Simulation summary

According to MACE-MPA-0 (machine-learned potential), cubic Mn₃Ni [Pm3̄m, #221] has a longitudinal sound speed in the polycrystalline material of 5.594 km/s, a shear sound speed (polycrystalline) of 3.585 km/s and an elastic-constant Debye temperature T_D of 521.8 K.
At the PET-OMat-S (machine-learned potential) level, cubic RbPbI3 [Pm-3m] shows a G_Hill of 6.22 GPa, a VRH Young's modulus of 16.32 GPa, an elastic constant C11 of 35.13 GPa, an elastic constant C12 of 4.23 GPa, an elastic constant C44 of 3.01 GPa and a Poisson's ratio (Voigt–Reuss–Hill average) of 0.313.
At the DFT (LDA) level, trigonal TiTaTe₄ [P3̄m1, #164] (-3% strain applied along the [112̄0] axis) shows an average volume per atom of 24.6 Å³/atom.
According to HSE06@PBE, a sheet of SnSe2 (-1.2% uniaxial strain in its plane, at right angles to a shortest lattice vector) has a theoretical direct band gap of 1.740 eV.
According to PET-OMAD-S+D3(BJ) (machine-learned potential), trigonal Ga₄TeSeS₂ [P3m1, #156] (+1% strain applied along the [11̄00] axis) has a lowest zone-centre optic mode frequency (negative when imaginary) of 30.73 cm-1.
According to rev-vdW-DF2, CrTaTe4 [P2/m] (spins alternating (001) planes) has a net spin moment of 0.00 Bohr magnetons per atom.
According to DFT-PBEsol, orthorhombic InAlPAs [Pmm2, #25] (sheared by +1.5% between the [100] and [001] axes) (remark: doubtful) has a ⟨ε_∞⟩ of 10.66 and an orientationally averaged refractive index in the long-wavelength limit of 3.265.
At the PET-OMAD-S (machine-learned potential) level, monoclinic YGa₃Al₂N₆ [Cm, #8] shows a bulk modulus of 167 GPa.
At the DFT (LDA) level, a 2D sheet of Cd₂ZnCl₆ shows an EA of 3.84 eV.
According to DFT (LDA), hcp Ni has an average volume per atom of 10.1 Å³/atom. Measurements on Ni (Fm-3m) find a volume of 10.94 Å³/atom (diffraction).
According to PBE+U, hexagonal LiEuPb [P6₃mc, #186] has a cell parameter a of 10.09 Å and a c lattice constant of 7.876 Å.
At the SevenNet-l3i5 (machine-learned potential) level, cubic Heusler Mn₃Ga (remark: not the ground state) shows an average volume per atom of 12.0 Å³/atom.
At the DFT-PBE level, NiCu2Zn [P4/mmm] (at 8 GPa) shows a D(E) averaged from about 0.2 eV below to about 0.2 eV above E_F of 0.273 states/eV per atom and a mean Fermi velocity ⟨v_F⟩ of 6.479 10⁵ m/s.
At the DFT (r2SCAN) level, rosiaite-type PbSb₂O₆ (+2.4% (101̄0) biaxial strain) shows a c lattice constant of 5.539 Å, a ρ_calc of 6.649 g/cc, an average distance from each atom to its closest neighbor of 2.065 Å, a shortest bond length from Pb to its first coordination sphere of 2.600 Å, a maximum first-shell bond length around lead of 2.653 Å and a perpendicular strain ε_⊥ along the (101̄0) normal of -1.702 %. Experimentally, unstrained PbSb2O6 (P-31m) has a = 5.295, c = 5.372 Å (single crystal, single-crystal X-ray diffraction).
According to DFT (LDA), TiMoSe4 [P-6m2] (remark: doubtful) has a D(E) averaged from about 0.2 eV below to about 0.2 eV above E_F of 0.234 states/eV per atom.
At the PW91 level, monoclinic TiIrPd₂Si₄ [Pm, #6] shows an average volume per atom of 14.8 Å³/atom.
At the rSCAN level, 3C-SiC [F4̄3m, #216] (-1% (111) biaxial strain) shows a theoretical band gap E_g of 1.69 eV. Experiment gives unstrained SiC (3C, F-43m) a band gap of 2.39 eV (298 K).
According to DFT (LDA), orthorhombic ordered PtGe₀.₅Si₀.₅ [Pmc2₁, #26] (+2% (001) biaxial strain, out-of-plane dimension fixed) has a D(E) averaged from about 0.2 eV below to about 0.2 eV above E_F of 0.254 states/eV per atom.
At the PET-OMat-S (machine-learned potential) level, orthorhombic Au₄PbGeP₄ [Amm2, #38] shows an average volume per atom of 20.9 Å³/atom.
According to PBE+D3(BJ), tetragonal SnSb [P4/mmm, #123] (+1.5% axial strain along [110] at fixed cross-section) (remark: doubtful) has a mean Fermi velocity ⟨v_F⟩ of 11.63 10⁵ m/s and an E_strain of 1.352 meV per atom.
According to PET-OMat-S+D3(BJ) (machine-learned potential), rhombohedral Na₂HCl [R3̄m, #166] has a lowest zone-centre optic mode frequency (negative when imaginary) of 139.8 cm-1.
According to hybrid DFT (HSE06), a 2D sheet of GeTaVS₆ has an EA of 5.33 eV.
According to PBE+D3(BJ), hexagonal TiSSe [P6₃mc, #186] has a ρ_calc of 4.463 g/cc, an average distance from each atom to its closest neighbor of 2.468 Å, a cell parameter a of 3.380 Å, a c lattice constant of 11.96 Å and a mean bond length between the Ti site and its 6 nearest neighbours of 2.495 Å.
At the PET-OMat-S (machine-learned potential) level, hexagonal YMn₃Hf₃Ge₆ [P6mm, #183] shows a G_Hill of 55.61 GPa, a VRH Young's modulus of 140.9 GPa, an elastic constant C11 of 151.3 GPa, an elastic constant C12 of 35.15 GPa, an elastic constant C13 of 96.15 GPa and an elastic constant C33 of 218.2 GPa.
According to GFN1-xTB (tight binding), hexagonal BN [P6̄m2, #187] (+1.5% (0001) biaxial strain) has an E_strain of 13.37 meV per atom and an average of the two in-plane principal stresses (tension taken as positive) of 14.91 GPa.
According to DFT-PBE, hexagonal ReTe₂ [P6₃/mmc, #194] (remark: doubtful: it includes the strain energy of another functional's geometry) has a total-energy difference E − E_R3m of 0.13 meV per atom.
At the DFT (r2SCAN) level, tetragonal Sr₂ZrTiO₆ [I4/m, #87] (-0.5% strain applied along the [001] axis) shows an E_strain of 0.291 meV per atom and a stress along the uniaxial loading direction (positive for tension) of -1.472 GPa.
According to PBEsol+U, CuCrO2 [C2/m] has a maximum spin magnetic moment on a single atom of 2.749 Bohr magnetons. As measured, CuCrO2 (R-3m) has an ordered moment of 2.8 μB (for Cr, give or take 0.2, the largest moment of an elliptical helix, at 5 K, by neutron diffraction, on a single crystal).
According to PET-OMat-S (machine-learned potential), NbTaN2 [P-6m2] has a lowest zone-centre optic mode frequency (negative when imaginary) of 170.3 cm-1.
According to DFT (r2SCAN), Zn5SeTe4 [Imm2] has a theoretical band gap E_g of 1.58 eV.
At the DFT (LDA) level, hexagonal Hf₂P [P6̄2m, #189] shows a theoretical band gap E_g of 0.00 eV.
According to DFT (r2SCAN), ZrGa2-type TiAl₂ (sheared by +1.8% between the [010] and [100] axes) has an average distance from each atom to its closest neighbor of 2.701 Å, a shortest bond length from Al to its first coordination sphere of 2.683 Å and a maximum first-shell bond length around aluminum of 2.884 Å.